Simulation summary

crystal, space group, method, result, experimental value
BaBiSnTe₅Tl, "P3m1, No. 156", r2SCAN+rVV10, mean atomic volume 35.2 A^3/atom, -
CSi, "Pmn2₁, No. 31", HSE06, calculated electronic band gap 2.10 eV, "CSi (α (hexagonal), P63mc): band gap 3.0 eV"
Li₂P₂S₆, "C2/m, No. 12", r2SCAN, mean atomic volume 21.2 A^3/atom, volume 20.67 Å³/atom (diffraction)
F₃LiV, "P6₃22, No. 182", r2SCAN+U, magnetic moment 0.60 Bohr magnetons per atom, -